DFT results

Within PET-MAD-S 1.6 (machine-learned potential), Ca4Pd2Au [R-3m] (remark: without LO-TO splitting) is found to have an ω<sub>max</sub>(Γ) of 212 cm^-1.
InAl<sub>3</sub>P<sub>2</sub>As<sub>2</sub>(010) [Cm] (8.0 Å film) was studied in DFT (LDA), where its calculated bandgap equals 1.31 eV.
Within DFT-HSE06, the (11-20) surface of KLaS2 [R-3m] (12.7 Å film) is found to have a calculated bandgap of 3.26 eV. Measurements on KLaS2 (R-3m) find an optical gap of 3.82 eV (at room temperature, from the photoluminescence excitation spectrum, on a lightly Eu-doped single crystal).
Rh<sub>2</sub>B(010) [Pnma] (3.8 Å film) was studied in MACE-MPA-0 (machine-learned potential), where its specific surface energy equals 1.49 J/m2.
Within DFT-HSE06, YNiP<sub>2</sub> [I-4m2] is found to have a D(E) averaged from about 0.2 eV below to about 0.2 eV above E<sub>F</sub> of 0.249 states/eV per atom and a mean Fermi speed of 7.670 10⁵ m/s.
TiFeAs [P-62m] was studied in DFT (LDA) (remark: doubtful: it includes the strain energy of another functional's geometry), where its E<sub>f</sub> equals -0.83 eV atom⁻¹.
Within DFT-r2SCAN, LaLu<sub>7</sub>Si<sub>8</sub>O<sub>28</sub> [P1] is found to have an E<sub>f</sub> of -3.46 eV atom⁻¹.
Within r2SCAN+D4, a La<sub>Ba</sub> center (10-fold site) in Ba<sub>4</sub>Al<sub>5</sub> [P6<sub>3</sub>/mmc] (1 in 16) is found to have an energy of substitution of 0.11 eV.
A Bi<sub>Se</sub> center in Rb<sub>2</sub>CdSe<sub>2</sub>O<sub>6</sub> [R-3m] (1 in 6) was studied in B3LYP, where its calculated largest energy gap near the Fermi level equals 3.401 eV, its calculated highest occupied to lowest unoccupied eigenvalue gap equals 1.919 eV, its M<sub>tot</sub> per cell equals 1 Bohr magnetons and its highest spin moment of any atom equals 0.244 Bohr magnetons. Experimentally, undoped Rb2CdSe2O6 (R-3m) has a band gap of 4.75 eV (powder, UV-vis diffuse reflectance).
Within DFT-r2SCAN, Ag<sub>5</sub>Cu<sub>2</sub>(110) [I4/mmm] (10.0 Å film) is found to have a vacuum work function of 4.23 eV.
Fe<sub>3</sub>PtNi<sub>2</sub>(100) [Pmma] (5.5 Å film) was studied in DFT-PBEsol, where its vacuum work function equals 4.94 eV.
Within WC, RuB [P6<sub>3</sub>/mmc] is found to have a D(E) averaged from about 0.2 eV below to about 0.2 eV above E<sub>F</sub> of 0.260 states/eV per atom and a mean Fermi speed of 6.581 10⁵ m/s.
Within rSCAN, Ga<sub>5</sub>P<sub>3</sub>As<sub>2</sub> [Imm2] is found to have a calculated bandgap of 1.63 eV. In experiments on GaAs0.4P0.6 (alloy, F-43m), the band gap is 2.1 eV (300 K).
Within DFT-PBEsol, Cs<sub>2</sub>TeCl<sub>4</sub>Br<sub>2</sub>(100) [I4/mmm] (15.1 Å film) is found to have an EA of 4.00 eV.
Ti<sub>3</sub>PN(110) [Cmcm] (9.1 Å film) was studied in DFT-HSE06, where its vacuum work function equals 3.73 eV.
Within DFT (LDA), a Zn<sub>In</sub> center in Mg<sub>2</sub>Ag<sub>2</sub>In [P4/mbm] (1 in 6) (remark: doubtful) is found to have a D(E) averaged from about 0.4 eV below to about 0.4 eV above E<sub>F</sub> of 0.262 states/eV per atom.